Within r2SCAN+U, tetragonal CaFeO4 (I41/amd, no. 141) is found to have a bulk elastic modulus of 76 GPa.
triclinic (NH4)3NaSn4F12 (P1, no. 1) was studied in r2SCAN, where its density ρ equals 3.24 g/cm^3, its decomposition energy ΔEd (compound minus competing phases) equals 8 meV per atom and its atomization energy per atom equals 3.72 eV/atom.
Within HSE06, CsInS2 (C2/c) is found to have a calculated smallest direct band-gap energy Eg,dir of 3.28 eV, a density ρ of 3.97 g/cm^3 and a decomposition energy ΔEd (compound minus competing phases) of -78 meV per atom.
Within HSE06, orthorhombic NaLi2Ga2O3(BO3) (Cmc21, no. 36) is found to have a calculated energy band gap of 4.17 eV.
A (0001)-oriented surface of rhombohedral PtTe (R-3m, no. 166) was studied in r2SCAN+D4, where its work function Φ equals 4.72 eV.
Sr4YO4N (I4/m) was studied in a fit to the RPA's screening (on r2SCAN's bands), where its screening parameter equals 1.36 Å⁻¹.
Ag3Nb4O12 (P-1) was studied in r2SCAN, where its shear modulus G equals 26 GPa and its Young modulus equals 71 GPa.
monoclinic AgHfF7 (P21, no. 4) was studied in HSE06, where its calculated smallest direct band-gap energy Eg,dir equals 2.87 eV, its calculated energy gap including spin-orbit interaction equals 2.80 eV, its density ρ equals 5.54 g/cm^3 and its decomposition energy ΔEd (compound minus competing phases) equals 94 meV per atom.
Within HSE06, Sn2SiSe4 (P212121) is found to have a calculated smallest direct band-gap energy Eg,dir of 2.04 eV and a calculated energy gap including spin-orbit interaction of 1.90 eV.
Within r2SCAN, hexagonal Pt2InSb (P-6m2, no. 187) is found to have a density ρ of 12.76 g/cm^3, a decomposition energy ΔEd (compound minus competing phases) of -1 meV per atom, an atomization energy per atom of 4.65 eV/atom and a total DOS at the Fermi energy of 0.36 per eV per atom.
monoclinic YAgThTe4 (P2/m, no. 10) was studied in r2SCAN+D4, where its mean atomic volume equals 34.9 Å3/atom.
Within HSE06, LiBaF3 (Pm-3m) is found to have a calculated smallest direct band-gap energy Eg,dir of 8.75 eV. Experimentally, it has an optical gap of 10.08 eV (single crystal, VUV absorption edge).
Zr3NbAl2 (P-3m1) was studied in r2SCAN, where its average vacancy-set energy equals 2.27 eV.
monoclinic CaHg2O2 (C2/m, no. 12) was studied in r2SCAN, where its decomposition energy ΔEd (compound minus competing phases) equals 25 meV per atom.
Within r2SCAN+rVV10, monoclinic Ca5MgCd4O10 (C2/m, no. 12) is found to have a mean atomic volume of 12.8 Å3/atom.
Within r2SCAN, the (100) surface of Ti6Al2O (Fm-3m) is found to have an E_surf of 1.99 J/m2.
A (100)-oriented surface of orthorhombic Y3Zr2Sn2Sb (Cmcm, no. 63) was studied in r2SCAN, where its r2SCAN-calculated energy of nondissociative adsorption of CH4 equals -0.23 eV.
B2 ScAl was studied in r2SCAN, where its degree of current spin polarization (negative when minority-spin dominated) equals 0.00 %, its smallest principal value of the plasma frequency tensor equals 3.67 eV, its free-carrier plasma frequency along the direction where it is highest equals 3.67 eV, its ρλ equals 19.6 10⁻¹⁶ Ω m², its product of bulk resistivity and mean free path along the most favourable axis equals 19.6 10⁻¹⁶ Ω m² and its resistivity × electron MFP, worst axis equals 19.6 10⁻¹⁶ Ω m².
Within HSE06, Bi3Te2S (P-3m1) is found to have a calculated smallest direct band-gap energy Eg,dir of 0.16 eV and a calculated energy gap including spin-orbit interaction of 0.06 eV.
tetragonal Fe4CoSiB2 (I4/mcm, no. 140) was studied in r2SCAN, where its E_form equals -0.22 eV/atom.
Within r2SCAN, Ba3GeNb32O56 (Pm) is found to have a calculated energy band gap of 0.34 eV.
Within r2SCAN, cubic Ti8Ru8Ir8Ga7Si (F-43m, no. 216) is found to have a mean atomic volume of 13.9 Å3/atom.
trigonal NaMg2Sc2Zr2N3 (P-3m1, no. 164) was studied in r2SCAN (remark: the magnetic order is undecided), where its maximum local magnetic moment equals 0.09 Bohr magnetons, its magnetisation μ0M equals 0.04 T and its spin polarization ratio at the Fermi energy (absolute value) equals 12 %.
Within PBEsol-1/2 on Ag 4d, monoclinic AgVF6 (C2/m, no. 12) (shells: Ag 4d) is found to have an Eg^dir − Eg (PBEsol-1/2, Ag 4d) of 0.07 eV.
Within r2SCAN, Ta3Au4 (I4/mmm) is found to have a net magnetization of 0.00 μB/atom.
BaSr4ZnBeTiN6 (P4/nmm) was studied in r2SCAN, where its density ρ equals 4.67 g/cm^3, its decomposition energy ΔEd (compound minus competing phases) equals 34 meV per atom and its atomization energy per atom equals 4.46 eV/atom.
monoclinic Bi(HSeO3)(SeO3) (Cc, no. 9) was studied in r2SCAN+rVV10, where its bulk elastic modulus equals 28 GPa.
orthorhombic Cs20BiAs3S16F8 (Amm2, no. 38) was studied in DD-r2SCANH with spin-orbit coupling, where its calculated energy band gap equals 3.98 eV.
Within r2SCAN, rhombohedral Ca2Hf7O16 (R-3, no. 148) is found to have a shear modulus G of 99 GPa and a Young modulus of 254 GPa.
A (101)-oriented surface of orthorhombic LaRuGe (Pnma, no. 62) was studied in r2SCAN, where its work function Φ equals 2.51 eV.
monoclinic Ba2PbTiO6 (Pm, no. 6) was studied in r2SCAN, where its calculated energy band gap equals 1.36 eV.
Within r2SCAN, the (110) surface of TiFeSi2 (Pbam) is found to have a work function Φ of 4.12 eV.